Calculated properties

Formula & Space group & Case & Theory & Remark & Result & measured \\
\hline
Ga$_2$AlN$_2$Sb & P3m1 & - & PET-MAD-S 1.6 (machine-learned potential) & - & lowest zone-center optical phonon frequency (negative if imaginary) 48.82 cm^-1 & - \\
SrSi$_2$ & P-3m1 & - & DFT (PBEsol) & - & enthalpy of formation -0.41 eV per atom & SrSi2 (I41/amd): formation enthalpy = -120.9 kJ/mol (298 K, Knudsen effusion mass spectrometry and weight loss) \\
CrFeB$_8$ & P2/m & -2.4% isotropic strain within the (001) plane & MACE-MPA-0 (machine-learned potential) & - & E(ε) − E(0) 14.08 meV per atom; mean in-plane stress σ$_∥$ (positive = tensile) -13.20 GPa & - \\
MgLu$_2$S$_4$ & I-42d & - & DFT (PBEsol) & - & atomic volume 18.5 Å³ per atom & MgLu2S4 (Fd-3m): volume = 23.44 Å³/atom (diffraction) \\
SiO$_2$ & P6$_2$22 & - & PBEsol+D3 & doubtful: it includes the strain energy of another functional's geometry & enthalpy of formation -2.73 eV per atom & SiO2 (alpha, P3121): formation enthalpy = -910.94 kJ/mol (298 K) \\
GaGe$_2$SbS$_5$ & - & freestanding sheet & DFT (PBEsol) & doubtful & conduction band minimum below the vacuum level 5.05 eV & - \\
h-BN & P6$_3$/mmc & uniaxial strain ε = -3% along [1-100] & optB88-vdW & - & calculated band gap 3.63 eV & unstrained BN (hexagonal, P63/mmc): band gap = 6.5 eV (approximate value) \\
InGaNAs & R3m & +2% isotropic strain within the (11-20) plane & DFT (PBEsol) & - & DOS within ~0.2 eV of E$_F$ 0.345 states/eV per atom; mean in-plane stress σ$_∥$ (positive = tensile) 2.056 GPa & - \\